Simulation summary

| compound | symmetry | system | method | remark | result | expt. |
|---|---|---|---|---|---|---|
| PbGeO$_{4}$ | I4$_{1}$md | - | MACE-MPA-0 (machine-learned potential) | - | mean atomic volume 12 Å³ per atom | - |
| WCu | P4/nmm | +0.8% biaxial strain in the (100) plane | PET-MAD-S 1.6 (machine-learned potential) | - | E$_{strained}$ − E$_{unstrained}$ 1.575 meV atom⁻¹; average in-plane normal stress (+ tensile, − compressive) 2.216 GPa | - |
| Fe2CoNi | Cm | at 5 GPa | DFT-PBE | - | largest Ni–ligand distance in the first coordination shell 2.567 angstrom; volumetric strain -2.493 % | - |
| ordered Y$_{3}$Sc$_{0.5}$Ga$_{0.5}$N$_{4}$ | P2/m | - | DFT-PBEsol | - | shortest bond length from N to its first coordination sphere 2.244 angstrom; largest N–ligand distance in the first coordination shell 2.439 angstrom | - |
| MgHgSeTe | R3m | - | DFT-PBEsol | doubtful: the gap is so narrow that the bands may be inverted | conduction-band effective mass 0.04 m0 | - |
| InS | - | atomically thin sheet, in-plane ε$_{xx}$ = ε$_{yy}$ = -1% | rSCAN | - | conduction-band effective mass 0.37 m0 | - |
| wurtzite InSb | - | uniaxial strain ∥ [11$\bar{2}$0]: +2.4% | DFT-PBE | - | mean atomic volume 37 Å³ per atom | unstrained InSb (F-43m): volume 34.12 Å³/atom (diffraction) |
| hexagonal GaTe | - | - | rev-vdW-DF2 | - | mean atomic volume 31 Å³ per atom | GaTe (C2/m): volume 29.94 Å³/atom (diffraction) |
| ordered Na$_{0.5}$Li$_{2.5}$Sb | P3m1 | - | DFT (LDA) | - | calculated E$_{gap}$ 0.6 eV | - |
| ZrSSe | P3m1 | - | DFT-HSE06 | - | calculated E$_{gap}$ 1.1 eV | ZrSSe (P-3m1): band gap 1.46 eV (single crystal, n-type, approximate) |
| Ge3Si3C2 | Pmm2 | +3.6% biaxial strain in the (001) plane, other dimensions held | DFT-PBEsol | - | calculated E$_{gap}$ 0.0 eV | - |
| RbO3Br | R3m | - | DFT-r2SCAN | - | wavenumber of the lowest-lying optical phonon at the Brillouin zone centre (negative if imaginary) 78.66 cm^-1 | - |